TiCo2Al (P4/mmm) | PBE | density of states within about 0.2 eV of the Fermi level 0.568 states/eV per atom | mean Fermi velocity 2.975 10⁵ m/s | spin polarisation near the Fermi level 31.90 % | largest spin moment on one atom 0.469 μB; vs experimental value: TiCo2Al (Fm-3m): ordered moment 0.35 μB (for Co)
NbWMo2S8 (Pmm2), +3% shear strain between [100] and [001] | rev-vdW-DF2 | theoretical band gap 0.0 eV
WMo3S6Se2 (Cm) | r²SCAN+D3(BJ) | formation energy -1.0 eV/atom
TaCd2 (Cmmm) | PBEsol | density 11.95 g/cm³ | mean distance to the nearest neighbour 2.862 Å | lattice constant a 3.858 Å | lattice constant b 13.11 Å | lattice constant c 4.458 Å | mean distance from the Cd site to its 12 nearest neighbours 3.003 Å
tetragonal NbKO3, uniaxially strained by -0.75% along [110] | PBEsol | energy relative to the unstrained cell 0.558 meV/atom | uniaxial stress, positive in tension -1.896 GPa
AlB2-type TiB2 (P6/mmm) | LDA | bulk modulus 280 GPa; vs experimental value: bulk modulus 252 GPa (hexagonal, from single-crystal elastic constants)
CdAgPO4 (Cmcm), -0.5% biaxial strain in the (001) plane | PBE | volume 13 Å³/atom
Ca2SrF6 (P-3m1, No. 164), -1.2% (0001) biaxial strain | PBEsol | volume 14 Å³/atom
In (Pm-3m, No. 221) | PBEsol | volume 27 Å³/atom; vs experimental value: In (I4/mmm): volume 26.14 Å³/atom (diffraction)
In9Cu9Ni2 (P2/m, No. 10) | PBE | volume 17 Å³/atom
Ga7AlSb8 (Pmm2), -2.4% biaxial strain in the (001) plane | PET-MAD-S 1.6 (machine-learned potential) | energy relative to the unstrained cell 8.159 meV/atom | mean in-plane stress, positive in tension -1.957 GPa
TaTiSi4 (F222, No. 22) | LDA | volume 14 Å³/atom
Sn2FeMn5 (Amm2, No. 38) | PBEsol | formation energy 0.1 eV/atom
Zr3NbSi4 (Pmmm, No. 47), with the lattice vectors of NbTi3Si4 | r2SCAN | mean distance to the nearest neighbour 2.609 Å | mean distance from the Zr site to its 12 nearest neighbours 2.776 Å
TaTi3C4 (P-43m) | GFN1-xTB (tight binding) | volume 12 Å³/atom
CrMo2CN2 (Imm2) | MACE-MPA-0 (machine-learned potential) (remark: without LO-TO splitting) | highest zone-center phonon frequency 533 cm-1
ordered Zr0.25Ti0.75Si (Pmm2, No. 25) | PET-OMat-S (machine-learned potential) (remark: without LO-TO splitting) | highest zone-center phonon frequency 386 cm-1
Al2Ga3YN6 (P3m1, No. 156) | PBE | volume 12 Å³/atom
CoSbS (P2_13, No. 198) | PBEsol | theoretical band gap 0.5 eV; vs experimental value: CoSbS (phase not stated): band gap 0.69 eV (from high-temperature resistivity, resistivity Arrhenius fit)
PdCo2Fe (P2/m, No. 10) | optB86b-vdW | net magnetic moment 1.6 μB/atom
Hf3LaPbLiO9 (P3m1, No. 156) | PBE | formation energy -3.0 eV/atom
InAlGa6P8 (Pm, No. 6), uniaxially strained by +0.8% along [010] | GFN1-xTB (tight binding) | energy relative to the unstrained cell 0.411 meV/atom | uniaxial stress, positive in tension 0.737 GPa
ordered Si0.125Ge0.875 (Amm2, No. 38), uniaxially strained by -1% along [010] | GFN1-xTB (tight binding) (remark: without LO-TO splitting) | highest zone-center phonon frequency 311 cm-1
TaYO4 (P-4m2, No. 115) | LDA | theoretical smallest direct gap 2.627 eV; vs experimental value: TaYO4 (C2/c): band gap 5.0 eV (transmittance)